First-principles data

| Formula | lab value | Theory | Cell volume per atom [Å³/atom] |
|---|---|---|---|
| zincblende boron phosphide | volume = 11.77 Å³/atom (diffraction) | PET-MAD-S 1.6 (machine-learned potential) | 11.7 |